Simulation summary

According to r2SCAN+D3(BJ), Te2I [C2/m] has a volume per atom of 39.0 Å³/atom. Experimentally, Te2I (Pnma) has a volume of 35.98 Å³/atom (diffraction). At the r2SCAN level, monoclinic TaCo5 [C2/m, #12] shows a volume per atom of 11.8 Å³/atom. According to PET-MAD-S 1.6 (machine-learned potential), trigonal Cs2LiRhF6 [P-3m1, #164] (remark: without LO-TO splitting) has a top zone-centre optical mode of 543 cm^-1. At the rSCAN level, rhombohedral CoPd5 [R32, #155] (under 6 GPa pressure) shows a calculated band gap of 0.00 eV. At the r2SCAN level, tetragonal Eu2Zn7Al [P-4m2, #115] (-1% uniaxial strain parallel to [110]) shows a largest atomic spin magnetic moment of 6.830 Bohr magnetons, an elastic strain energy of 0.374 meV atom⁻¹ and an applied uniaxial stress (σ > 0 for tension) of -0.615 GPa. According to PBEsol, orthorhombic Sn2PbCdS4 [Cmmm, #65] (remark: without LO-TO splitting) has a top zone-centre optical mode of 242 cm^-1. At the PBEsol level, orthorhombic ZrTiO4 [Pmmm, #47] (remark: doubtful) shows an electron band mass of 1.00 m_0. At the SevenNet-l3i5 (machine-learned potential) level, trigonal Sr2LaFe3O9 [P-3m1, #164] shows a volume per atom of 12.0 Å³/atom.